Formula & Space group & Case & Theory & Remark & Result & expt. \\
\hline
VCoSi & R-3m & - & r2SCAN & - & formation enthalpy -0.2 eV per atom & - \\
orthorhombic ZrPtGe & Pnma & - & optB88-vdW & - & computed band gap 0.0 eV & - \\
cubic CrFe$_4$Rh & F-43m & ε$_{biax}$ = +2.25% in the (001) plane, all other strains zero & r2SCAN & doubtful & orbital magnetic moment of the most magnetic element -0.036 μ_B; elastic strain energy 15.66 meV atom⁻¹; average in-plane stress (tensile positive) 7.904 GPa & - \\
rhombohedral BaSrTi$_2$O$_6$ (BST50) & R3m & - & HISS & doubtful & hole conductivity effective mass (directional harmonic mean) 1.103 m_0 & - \\
monoclinic Au$_2$Al$_2$SeS$_3$ & C2 & - & PET-MAD-S 1.6 (machine-learned potential) & - & lowest ω$_{opt}$(Γ) (< 0 if imaginary) 32.96 1/cm & - \\
monoclinic Fe$_3$Co$_6$Ni$_2$Pd$_4$ & Cm & 67% unlike-species pairs, Cm ordering & r2SCAN & - & computed band gap 0.0 eV & - \\
orthorhombic PdSn$_4$ & Ccce & - & OFR2 & doubtful & average DOS within approximately ±0.2 eV of the Fermi level 0.411 states/eV per atom & - \\
C9H7P3 & P-1 & +1% biaxial strain in the (001) plane & DD-RSH-CAM & - & computed E$_g$^dir 2.783 eV & - \\
nickeline (nickel arsenide) & P6$_3$/mmc & biaxial ε$_∥$ = +0.75%, (0001) plane & PBEsol & - & V/N 14 Å³ per atom & unstrained NiAs (P63/mmc): volume = 14.07 Å³/atom (diffraction) \\
Cr2GaN & P63/mmc & - & PBEsol & - & V/N 11 Å³ per atom & - \\
monoclinic AsS$_2$ & P2$_1$ & - & HSEsol & - & computed band gap 1.8 eV & - \\
L12 Ni3Sn & Pm-3m & -1.2% uniaxial strain along [001] & r2SCAN & - & V/N 13 Å³ per atom & unstrained Ni3Sn (Pm-3m): volume = 13.03 Å³/atom (diffraction) \\
Sc3FeIn & Pm-3m & - & PBEsol & - & V/N 22 Å³ per atom & - \\
LuGa2Al2 & I4/mmm & +1% biaxial strain in the (001) plane & r2SCAN & - & average DOS within approximately ±0.2 eV of the Fermi level 0.407 states/eV per atom; average in-plane stress (tensile positive) 1.306 GPa & - \\
monoclinic InGaAlTe$_3$ & Cm & - & PET-OMat-S+D3(BJ) (machine-learned potential) & - & V/N 32 Å³ per atom & - \\
rhombohedral SrPbF$_6$ (strontium hexafluoroplumbate) & R-3 & - & PBEsol & - & formation enthalpy -2.7 eV per atom & - \\
rhombohedral Ba$_2$SrIn$_3$Sn$_3$H$_3$ & R3 & - & MACE-MPA-0 (machine-learned potential) & - & formation enthalpy -0.4 eV per atom & - \\
Rb2ZnPo2 & Ibam & - & optB88-vdW & - & computed band gap 1.3 eV & - \\
monoclinic Al$_5$InNP$_3$As$_2$ & Pm & - & SOGGA11 & - & formation enthalpy -0.5 eV per atom & - \\
trigonal Ca$_2$SnTe$_3$ & P-3m1 & - & PBEsol & - & m$_e$* 0.42 m_0 & - \\
tetragonal HgAl$_2$Te$_4$ & P-42m & - & HSE06 & - & V/N 33 Å³ per atom & - \\
Na4LiI5 & R-3m & +2% biaxial strain in the (11-20) plane & HSE06 & - & a-axis length 4.561 Å; unit-cell parameter c 56.77 Å; theoretical density 3.637 g/cm³; average nearest-neighbor distance 3.186 Å; minimum first-shell distance around Na 3.237 Å; d$_{max}$ from Na to its first coordination shell 3.282 Å & - \\
trigonal AgCo$_4$Ni$_3$ & P3m1 & biaxial ε$_∥$ = -1.5%, (0001) plane & BEEF-vdW & - & total magnetic moment per atom 1.1 μB per atom & - \\
MnC18N5H16O4 & P-1 & +4.5% uniaxial strain along [001] & r2SCAN+SOC & doubtful & hole conductivity effective mass (directional harmonic mean) 1.452 m_0 & - \\